Computed values

Task: estimate the PBEsol result for CsRbAgInBr6 (F-43m).
Answer: V/N 32.3 A^3/atom

Q: What does PET-OMat-S (machine-learned potential) give for ScCd3 (P6_3/mmc)?
A: The V/N is 21.7 A^3/atom.
When ScCd3 (P63/mmc) is measured, the volume is 21.05 Å³/atom (diffraction).

Task: estimate the SevenNet-l3i5+D3(BJ) (machine-learned potential) result for tungsten disulfide (WS2) (Cm).
Answer: V/N 17.3 A^3/atom
As measured, WS2 (R3m) has a volume of 17.74 Å³/atom (diffraction).

Q: What does PBE give for Ga3Al2PSb3As (Cm)?
A: The V/N is 26.7 A^3/atom.